| Compound | Space group | System | Method | V/N [Å³/atom] | experiment |
|---|---|---|---|---|---|
| monoclinic GaNaAs | C2/m, No. 12 | - | rVV10 | 24.2 | - |
| tetragonal VTaHf2C4 | I4/mmm, No. 139 | - | PET-OMat-S (machine-learned potential) | 11.4 | - |
| orthorhombic zirconium diselenide (ZrSe2) | Pbca, No. 61 | - | PET-OMat-S (machine-learned potential) | 23.3 | - |
| monoclinic AuMgRbSe2 | P2/c, No. 13 | - | optB86b-vdW | 27.7 | - |
| cubic Ga2FeMn | Fm-3m, No. 225 | - | DFT-HSE06 | 14.7 | - |
| trigonal W5Nb4 | P-3m1, No. 164 | - | rMS-RPBEl | 16.6 | - |
| tetragonal InCu2Mg3 | P4/mmm, No. 123 | (001)-plane biaxial strain: -0.75% | DFT-PBEsol | 17.4 | - |
| trigonal La3GeTe2 | P-3m1, No. 164 | - | DFT-PBEsol | 31.8 | - |
| trigonal Si5C | P3m1, No. 156 | (0001)-plane biaxial strain: +1.6% | GFN1-xTB (tight binding) | 18.7 | - |
| monoclinic ordered Ba1.5Sr0.5BeAs2 | Cm, No. 8 | - | DFT-r2SCAN | 29.6 | - |
| Al3NAs2 | I-4m2 | +0.75% uniaxial strain along [110] | DFT-r2SCAN | 17.8 | - |
| tetragonal Cu6MoNb | P4/mmm, No. 123 | - | DFT-PBEsol | 12.7 | - |
| trigonal AlB2P3 | P3m1, No. 156 | - | PET-OMat-S (machine-learned potential) | 14.5 | - |
| 2H-WS2 | P63/mmc | +2% uniaxial strain along [1-100] | r2SCAN+rVV10 | 18.4 | unstrained WS2 (P63/mmc): volume 17.68 Å³/atom (diffraction) |
| In3AlAs2Sb2 | Pmm2 | +2% uniaxial strain along [010] | DFT-r2SCAN | 30.5 | - |
| Ti2SSe3 | Pm | +3% uniaxial strain along [100] | rVV10 | 22.3 | - |
| monoclinic AgY2NaSe4 | P2/m, No. 10 | under uniaxial strain of -3% in the [010] direction | DFT-r2SCAN | 24.5 | - |
| cubic Li6AsO5I | F-43m, No. 216 | - | DFT-PBEsol | 12.0 | - |
| rhombohedral WNb2B6 | R-3m, No. 166 | - | OFR2 | 9.0 | - |
| tetragonal Al3As2Sb | I-4m2, No. 119 | (110)-plane biaxial strain: +2.25% | PET-OMat-S+D3(BJ) (machine-learned potential) | 25.3 | - |
| triclinic ordered LiCdBr0.5Cl2.5 | P1, No. 1 | - | DFT-HSE06 | 22.7 | - |
| monoclinic ordered SrZn0.5Cd1.5AlSi | C2, No. 5 | - | DFT-HSE06 | 22.5 | - |
| monoclinic Y2TeSeF2 | C2/m, No. 12 | - | DFT-PBEsol | 22.1 | - |
| orthorhombic LuYCsF7 | Amm2, No. 38 | - | DFT-PBEsol | 17.1 | - |